When Al6PAs4Sb (P3m1) is calculated with PBEsol, the calculated smallest direct gap is 0.529 eV.
We ran DD-r²SCANH on Cd3Zn2S3Se2 (R3m) and found that its calculated smallest direct gap is 2.612 eV.
When MgHg2Te3 (I-4m2) (in the CdHg2Te3 lattice) is calculated with PBEsol (remark: doubtful: the gap is so narrow that the bands may be crossed or inverted), the calculated smallest direct gap is 0.097 eV.
Experiment gives LiMgN (alloy, Fm-3m) a band gap of 3.2 eV (photoacoustic spectroscopy). We ran HSE06 on LiMgN (F-43m) and found that its calculated smallest direct gap is 3.683 eV.
When MgCd2P2 (P-3m1) is calculated with WC, the calculated smallest direct gap is 0.623 eV.
When Ba2ScSbO6 (Fm-3m) is measured, the band gap is 4.2 eV (powder, diffuse reflectance). We ran HISS+SOC on double perovskite Ba2ScSbO6 and found that its calculated smallest direct gap is 6.764 eV.
We ran GW (G0W0 from PBEsol) on 2H-tungsten telluride (P6_3/mmc) and found that its calculated smallest direct gap is 1.275 eV.
When Hf3Pt2SSe9 (P3m1) (uniaxially strained by -1% along [1-100]) is calculated with OFR2, the calculated smallest direct gap is 1.092 eV.
When ordered GeS0.5Te0.5 (Cm) ((100) biaxial strain, ε = +1.5%) is calculated with HSE06, the calculated smallest direct gap is 1.069 eV, the energy relative to the unstrained cell is 2.809 meV/atom and the mean in-plane stress, positive in tension is 1.240 GPa.
We ran DD-r²SCANH on Cs2TaSBr5 (I4mm) and found that its calculated smallest direct gap is 4.218 eV.
When Li2TiN2 (P-3m1) is calculated with DD-RSH-CAM, the calculated smallest direct gap is 2.914 eV.
We ran GW (G0W0 from HSE06) on LiTiNO (Pmmn) and found that its calculated smallest direct gap is 2.497 eV.
We ran HSE06 on GeSiN2O (Cc) and found that its calculated smallest direct gap is 5.571 eV.
When LaNaOTe (P4/nmm) (in the LaNaOSe lattice) is calculated with DD-RSH-CAM+SOC, the calculated smallest direct gap is 3.350 eV.
We ran HSE06 on MgB2C2 (Pnnm) ([010], [001] shear strain component = +1.8%) and found that its calculated smallest direct gap is 2.621 eV.
When CaHOF (R3m) ((0001) biaxial strain, ε = +1.6%) is calculated with HSE06, the calculated smallest direct gap is 6.624 eV, the energy relative to the unstrained cell is 2.845 meV/atom and the mean in-plane stress, positive in tension is 1.996 GPa.
We ran HSE06 on AlBN2 (Pmc2_1) ((100) biaxial strain, ε = -2.4%) and found that its calculated smallest direct gap is 6.026 eV.
We ran HSE06 on Ga3P2As (P3m1) ((0001) biaxial strain, ε = +1.5%) and found that its calculated smallest direct gap is 1.952 eV.
We ran HSE06 on half-Heusler NbRuSb (F-43m) (-3.6% biaxial strain in (001), no Poisson relaxation) and found that its calculated smallest direct gap is 2.172 eV.
When RbC (P-62m) is calculated with DD-PBE0, the calculated smallest direct gap is 6.479 eV.
When AlNbO4 (P2/c) (-1% biaxial strain in the (100) plane) is calculated with GW (G0W0 from PBEsol), the calculated smallest direct gap is 5.132 eV.
When NaVOCl4 (C2) (in the NaTaOCl4 lattice) is calculated with rVV10, the calculated smallest direct gap is 1.099 eV.
When GeAs4STe6 (P-3m1) is calculated with TASK, the calculated smallest direct gap is 0.501 eV.
When MnRe3Ga4Si4 (I4mm) is calculated with revPBE0, the calculated smallest direct gap is 1.903 eV.